* CdZr3Se (space group Cmcm): DFT-PBEsol average volume per atom 21.6 Å^3/atom
* cubic LaBi (space group No. 225): DFT-PBEsol average volume per atom 35.2 Å^3/atom
* In2CuMnS4 (space group Amm2): MACE-MPA-0 (machine-learned potential) average volume per atom 23.1 Å^3/atom
* CaZrSeO6 (space group P312), +1.6% biaxial strain in the (11-20) plane: DFT-r2SCAN average volume per atom 13.2 Å^3/atom
* stannite-type Ag2ZnSnS4, at 6 GPa: DFT-r2SCAN average volume per atom 21.1 Å^3/atom
* hexagonal SnO (space group No. 189): SevenNet-l3i5 (machine-learned potential) average volume per atom 16.5 Å^3/atom [observed: SnO (P4/nmm): volume 18.13 Å³/atom (296 K, diffraction)]
* rhombohedral Pt2Cu2Ga (space group No. 166): DFT-HSE06 average volume per atom 14.0 Å^3/atom
* Hg7S6Te (space group R-3m): PET-MAD-S 1.6 (machine-learned potential) average volume per atom 22.2 Å^3/atom
* monoclinic MgSn3PbSe5 (space group No. 8), -0.5% uniaxial strain along [001]: DFT-PBEsol average volume per atom 25.7 Å^3/atom
* L12 FePd3: DFT-PBEsol average volume per atom 14.0 Å^3/atom
* orthorhombic NbSe2 (space group No. 42): r2SCAN+D3(BJ) average volume per atom 22.3 Å^3/atom [observed: NbSe2 (P-6m2): volume 22.24 Å³/atom (diffraction)]
* HfTa5C3Ge3 (space group P3m1): MACE-MPA-0 (machine-learned potential) average volume per atom 17.3 Å^3/atom